Computed values

| crystal | space group | method | result | expt. |
|---|---|---|---|---|
| Ge<sub>2</sub>N<sub>2</sub>ICl | No. 7 | rev-vdW-DF2 | E<sub>exf</sub> 13.2 meV/Å² | - |
| BaMnSbF | No. 129 | PBE | volumetric mass density 5.65 g cm⁻³; ΔE vs. competing phases 1 meV atom⁻¹; crystal binding energy relative to isolated atoms 4.15 eV/atom | - |
| RbBe<sub>2</sub>F<sub>5</sub> | No. 146 | r2SCAN | magnetization M 0.00 μB per atom | - |
| InMoI<sub>2</sub>Br<sub>4</sub> | No. 51 | r2SCAN+U+rVV10 | largest atomic magnetic moment 2.29 μB; magnetisation μ<sub>0M</sub> 0.00 T; min(E<sub>non</sub>-FM) − E<sub>FM</sub> -107.8 meV per magnetic atom | - |
| Sr<sub>2</sub>AlOsO<sub>6</sub> | No. 5 | r2SCAN+rVV10 | cell volume per atom 11.5 Å³/atom | - |
| MgBe<sub>2</sub>S<sub>4</sub> | No. 7 | a learned potential, on a structure that the potential relaxed and DFT didn't | MLIP-relaxed volume (no DFT relaxation) 16.38 Å³/atom; MLIP formation energy (MLIP-relaxed structure, no DFT relaxation) -1.204 eV/atom; MLP-predicted formation energy with respect to competing phases for a structure relaxed by the MLP only, without DFT 57 meV atom⁻¹ | - |
| MgNb2O6 | P3 | r2SCAN+U | volumetric mass density 5.03 g cm⁻³ | MgNb2O6 (magnocolumbite, Pbcn): density 4.99 g/cm³ |
| 4H-GaSe | - | HSE06 | calculated E<sub>gap</sub> 1.87 eV | GaSe (P63mc): band gap 2.3 eV (film, 3 layers, 77 K, scanning tunnelling spectroscopy) |
| HfBeZn | No. 71 | r2SCAN+rVV10 | formation enthalpy -0.21 eV/atom | - |
| Ag<sub>5</sub>Pb<sub>2</sub>O<sub>6</sub> | No. 164 | r2SCAN | volumetric mass density 7.62 g cm⁻³; ΔE vs. competing phases 178 meV atom⁻¹; crystal binding energy relative to isolated atoms 3.24 eV/atom; DOS(E<sub>F</sub>) 0.39 per eV per atom | - |
| TlInS<sub>2</sub> | No. 166 | r2SCAN | magnetization M 0.00 μB per atom | - |
| Bi2CuMnO6 | P21/c | r2SCAN | formation enthalpy -1.36 eV/atom | - |